First-principles data

Formula  Space group  Case  Method  Remark  Theoretical band gap [eV]  experiment
Mg1 Pb3 Sn2 Te6  C2/m  at 4 GPa  HISS  -  0.76  -
vacancy-ordered double perovskite Cs2ZrBr6  -  in the Rb2ZrBr6 lattice  r2SCANh  -  3.80  Cs2ZrBr6 (Fm-3m): optical gap = 3.76 eV (nanostructure, UV-visible absorption onset)
Hf1 O8 Sr1 V2  C2/m  -  DFT-HSE06  -  4.69  -
C1 Hf1 N1 Ti1  I41md  -  DFT-HSE06  -  0.00  -
BaRu2AsP  I4mm  -  HISS  -  0.00  -
Ag1 Au2 In2 Sn1  P-4m2  ε_biax = -2.25% in the (001) plane, all other strains zero  r2SCAN+SOC  -  0.00  -
Fr2NbSeCl5  I4mm  -  DFT-r2SCAN  -  1.92  -
Li2MgBr4  Cmmm  +2.25% shear strain between [100] and [001]  DFT-HSE06  -  5.82  -
AuSn2  C2/c  -  BLYP  -  0.00  AuSn2 (Pbca): band gap = 0 eV (a metal, no gap)
Cu1 Sc1 Sr1 Te3  P21/m  -  rVV10  doubtful: the gap is so narrow that the bands may be crossed or inverted  0.12  -
ordered Mg0.75Hg0.25Se  P-43m  -  DFT-HSE06  -  2.30  -
Ge2 Hf1 O8 Zr1  I-4m2  under biaxial strain of +1.6% in the (100) plane  DFT-HSE06  -  6.06  -
C1 Hf2 N4  P-3m1  uniaxial strain ε = +1% along [0001]  DFT-HSE06  -  3.51  -
Mo2 N3 Zr1  P4/nmm  -  DFT-r2SCAN  -  0.00  -
Ga1 Sc3 Zn2  P-3m1  -  r2SCAN+rVV10  -  0.00  -
Br3 Co1  C2/m  -  SOGGA11-X  -  4.40  -
ordered CdSe0.625Te0.375  P3m1  -  HISS  -  1.25  -
Cu1 Lu1 O2  R-3m  under biaxial strain of +1% in the (10-10) plane  B3PW91  -  4.12  -
monoclinic AlNbO4  -  -  MS0  -  4.09  -
Ba2Ca2SiGeSe8  Pm  on the lattice of Ba2Ca2SiGeS8  DFT-HSE06  -  2.43  -
Nb1 P1  R3m  in the ZrP lattice  DFT-HSE06  -  0.00  unstrained Nb1 P1 (non-centrosymmetric tetragonal, I41md): band gap = 0 eV (metallic, no gap)
zinc-blende AlP  -  +1.5% shear deformation between [110] and [001]  DFT-HSE06  -  2.24  unstrained AlP (F-43m): band gap = 2.45 eV (300 K, indirect)
Cr1 O2  Fm-3m  in the WO2 lattice  DFT (LDA)  doubtful: the gap is so narrow that the bands may be crossed or inverted  0.12  -
S3 Zr1  P21/m  uniaxial strain ε = +1% along [100]  HSE06+D3  -  1.96  unstrained S3 Zr1 (ZrSe3 type, P21/m): optical gap = 2.2 eV (optical absorption)